Calculated properties

Task: estimate the PBEsol+DMFT result for CdRh₄Zn₂Ge in #123.
Answer: largest lasting moment of a d shell in the paramagnet 0.053 μB, largest instantaneous moment of a d shell 1.101 μB and mass enhancement of the quasiparticles 1.140

Task: estimate the r2SCAN result for Ba5Nb4O15 in P-3m1.
Answer: lattice constant a 5.810 Å and lattice constant c 11.81 Å
As measured, Ba5Nb4O15 (P-3m1) has a = 5.79, c = 11.794 Å (powder XRD).

Task: estimate the HSE06 result for C incorporated on the N sublattice (next to 2 Ge) in Y₂ZnGeN₄ in #6 (on 1 of 16 sublattice sites).
Answer: computed widest gap near the Fermi level 1.871 eV, computed gap between filled and empty levels 1.871 eV, net spin moment of the cell 1 μB and largest spin moment on one atom 0.372 μB

Task: estimate the TASK result for Ce incorporated on the Sn sublattice (4-fold site) in Sn₂GeSi₃N₈ in #160 (on 1 of 4 sublattice sites).
Answer: computed widest gap near the Fermi level 1.405 eV and computed gap between filled and empty levels 1.405 eV